DFT results

- tetragonal barium tetrafluorostannate: rev-vdW-DF2 volume per atom 17.4 Å3/atom
- tetragonal Mg1 P2 Sn1 (space group P-4m2, no. 115): DFT-r2SCAN volume per atom 24.9 Å3/atom
- monoclinic calcium orthovanadate (space group C2/m, no. 12): DFT-r2SCAN volume per atom 12.9 Å3/atom
- orthorhombic Cd1 Sb1 Tl1 (space group Pnma, no. 62): r²SCAN+rVV10 volume per atom 28.7 Å3/atom [measured: volume = 28.34 Å³/atom (diffraction)]
- cubic Pb3 Rh3 Sn4 (space group Im-3m, no. 229): DFT-r2SCAN volume per atom 22.1 Å3/atom
- Tc2FeP4 (space group C2/m): DFT-r2SCAN volume per atom 13.6 Å3/atom
- orthorhombic H2 Sc3 Si3 (space group Cmcm, no. 63): DFT-PBEsol volume per atom 13.3 Å3/atom
- AlB2-type BaGa$_2$ (space group P6/mmm, no. 191): DFT-r2SCAN volume per atom 28.9 Å3/atom
- trigonal Br1 In1 Pb2 Se2 (space group P3m1, no. 156): r²SCAN+rVV10 volume per atom 30.8 Å3/atom
- tetragonal Br1 Cs1 F2 Pb1 (space group P4mm, no. 99): DFT-r2SCAN volume per atom 29.8 Å3/atom
- trigonal C2 K3 Pt1 (space group P-31m, no. 162): DFT-r2SCAN volume per atom 30.3 Å3/atom
- BaSrCd2 (space group Fm-3m): DFT-PBE volume per atom 36.3 Å3/atom
- rhombohedral manganese bismuth telluride (space group R-3m, no. 166): r²SCAN+rVV10 volume per atom 32.0 Å3/atom [measured: volume = 31.69 Å³/atom (diffraction)]
- orthorhombic magnesium orthotitanate (space group Cmmm, no. 65): DFT-r2SCAN volume per atom 10.7 Å3/atom
- KB2F7 (space group C2): r²SCAN+rVV10 volume per atom 12.6 Å3/atom
- orthorhombic Fr2 Li1 O4 V1 (space group Cmc2$_1$, no. 36): r²SCAN+rVV10 volume per atom 19.3 Å3/atom